Calculations on trigonal Hf1 S1 Se5 Sn2 (P3m1) (-0.75% [1-100] uniaxial strain) with B1WC yield a calculated band gap of 1.4 eV.
Calculations on tetragonal Cd2 Fe3 Zn1 (P4/mmm) with LDA yield a density of states within about 0.2 eV of the Fermi level of 0.610 states/eV per atom, a spin polarisation near the Fermi level of -53.46 %, a shear modulus (Hill average) of 60.69 GPa, a Young's modulus (Hill average) of 160.7 GPa, an elastic constant C11 of 279.2 GPa and an elastic constant C12 of 69.32 GPa.
Calculations on orthorhombic Rh1 Ta1 (Pmma) with r²SCAN yield a density of states within about 0.2 eV of the Fermi level of 0.827 states/eV per atom and a mean Fermi velocity of 4.539 10⁵ m/s.
With r²SCAN, we obtain for orthorhombic Ag1 In3 Ni1 Rh1 (Amm2) ((001) in-plane biaxial strain of +1%) a lattice constant a of 3.227 Å, a lattice constant b of 4.658 Å, a lattice constant c of 13.78 Å, a density of 9.840 g/cm³, a mean distance to the nearest neighbour of 2.747 Å and a shortest distance from Ni to its first shell of neighbours of 2.666 Å.
With LDA, we obtain for monoclinic Mo3 S2 Se3 Te1 (Cm) a calculated smallest direct gap of 0.906 eV.
Calculations on trigonal C1 Ge3 Si2 (P3m1) (shear strain of +4.5% between the [11-20] and [0001] directions) with r²SCAN+rVV10 yield a density of states within about 0.2 eV of the Fermi level of 0.098 states/eV per atom.
Calculations on Ti4FeC2N3 (R3m) with revTPSS yield a reflectance at 589 nm of 49.14 %, a refractive index at 589 nm of 3.319, an extinction coefficient at 589 nm of 2.730, a refractive index at 193 nm of 1.895 and an extinction coefficient at 193 nm of 2.117.
With HSE06+D3(BJ), we obtain for Nb2MoWSe8 (Pm) (+2% biaxial strain in the (001) plane) (remark: doubtful: the cells may differ in a second way, such as a distortion that only some of them made, so their differences needn't come from the stated change) a density of states within about 0.4 eV of the Fermi level of 0.313 states/eV per atom.
With PBEsol, we obtain for monoclinic Cu2 Si2 Zn1 (C2/m) ((001) in-plane biaxial strain of +2%) a volume of 15 Å³/atom.
Calculations on MnCoPd2Ge8 (I4mm) with HSE06 (remark: not the ground state; doubtful: it includes the strain energy of another functional's geometry) yield a formation energy of 0.1 eV/atom.
Calculations on Mg3Y3PtAuAl (P-6) with r²SCAN yield a reflectance at 589 nm of 62.11 %, a refractive index at 589 nm of 2.431, an extinction coefficient at 589 nm of 3.728, a refractive index at 193 nm of 1.138 and an extinction coefficient at 193 nm of 1.927.
Calculations on CaTaN2 (I41/amd) with MS0 (remark: doubtful: it includes the strain energy of another functional's geometry) yield a formation energy of -1.0 eV/atom. When CaTaN2 (R-3m) is measured, the formation enthalpy is -643.7 kJ/mol, or -1.668 eV/atom (powder, high-temperature oxide melt drop solution calorimetry).
With r²SCAN, we obtain for orthorhombic Al5 Pt3 Ti1 (Imm2) (+1% [100] uniaxial strain) a longest distance from Ti to its first shell of neighbours of 2.573 Å and a mean transverse strain of -0.323 %.
Calculations on triclinic Li7 Nb12 S24 (P-1) with PBEsol yield an elastic Debye temperature of 396.4 K.
Calculations on CdI2-type NiO2 with MACE-MPA-0+D3(BJ) (machine-learned potential) (remark: doubtful: it relaxed to a cell whose proportions differ from the given one's by over 8%) yield a volume of 11 Å³/atom.
With BEEF-vdW, we obtain for rhombohedral S6 Sn1 Ti1 V1 (R3) a formation energy of -0.8 eV/atom.
With EV93, we obtain for monoclinic I2 Mg1 O2 Sr2 (C2/m) ((001) in-plane biaxial strain of -1%) a calculated smallest direct gap of 4.019 eV.
With HSE06, we obtain for hexagonal Bi2 Ca1 Tl2 (P63/mmc) a volume of 36 Å³/atom.
With TM, we obtain for tetragonal As1 Pb1 Pd5 (P4/mmm) (in the Pd5PbP lattice) a reflectance at 589 nm of 63.20 %, a refractive index at 589 nm of 2.790, an extinction coefficient at 589 nm of 3.996, a refractive index at 193 nm of 1.572 and an extinction coefficient at 193 nm of 1.731.
With PBEsol, we obtain for D019 Co3Pt (P63/mmc) (magnetic moments in a 120° arrangement) a net magnetic moment of 0.0 μB/atom.
With r²SCAN+rVV10, we obtain for monoclinic Cr1 Hf2 Si2 (C2/m) (FM state) (remark: doubtful: it includes the strain energy of another functional's geometry) a formation energy of -0.7 eV/atom.
Calculations on trigonal Ag4 Au1 Co1 Sn6 (P-3m1) with r²SCAN yield a density of states within about 0.4 eV of the Fermi level of 0.438 states/eV per atom.
With LDA, we obtain for tetragonal Fe2 O9 Sr3 Ti1 (P4/mmm) a density of states within about 0.4 eV of the Fermi level of 0.211 states/eV per atom, a spin polarisation near the Fermi level of -27.03 % and a largest spin moment on one atom of 2.733 μB.
With r²SCAN+SOC, we obtain for tetragonal In1 Pt2 Y2 (P4/mbm) (remark: doubtful) a density of states within about 0.2 eV of the Fermi level of 0.494 states/eV per atom.
Calculations on tetragonal Hf1 Ir2 Sc1 (P42/mmc) (+2.4% [100] uniaxial strain) with PBEsol yield a volume of 17 Å³/atom.
Calculations on tetragonal Ag2 Ga2 Y1 (I4/mmm) with r²SCAN yield a formation energy of -0.3 eV/atom.
Calculations on RhCuAl2 (P4/mmm) with r²SCAN yield a density of states within about 0.2 eV of the Fermi level of 0.277 states/eV per atom and a mean Fermi velocity of 7.619 10⁵ m/s.
Calculations on Hg3Sn3S2Te4 (P4mm) (on the lattice of Pb3Sn3S2Te4) with PBEsol yield a density of states within about 0.4 eV of the Fermi level of 0.403 states/eV per atom.
Calculations on monoclinic Ni8 P2 Sb1 (C2/m) with r²SCAN yield a density of states within about 0.4 eV of the Fermi level of 0.517 states/eV per atom.
Calculations on CaMnAu2 (Fm-3m) with LDA yield a density of states within about 0.2 eV of the Fermi level of 0.601 states/eV per atom, a mean Fermi velocity of 6.101 10⁵ m/s, a spin polarisation near the Fermi level of -39.86 % and a largest spin moment on one atom of 3.948 μB.
Calculations on anatase (TiO2) (shear strain of +2.25% between the [001] and [100] directions) with HSE06 yield a mean electron effective mass of 0.61 m_e. In the lab, unstrained TiO2 (anatase, I41/amd) shows an electron mass of 1 m_e (approximate).
Calculations on rhombohedral Cu1 F6 La1 (R-3m) with HSE06+BSE (remark: doubtful) yield a binding energy of the lowest direct exciton of 2.843 eV and an energy of the lowest bright exciton of 2.483 eV.